First-principles data

wurtzite CdSe (space group #186) was studied in PBE, where its atomic volume equals 29.9 Å³ per atom. Experiment gives it a volume of 28.05 Å³/atom (diffraction).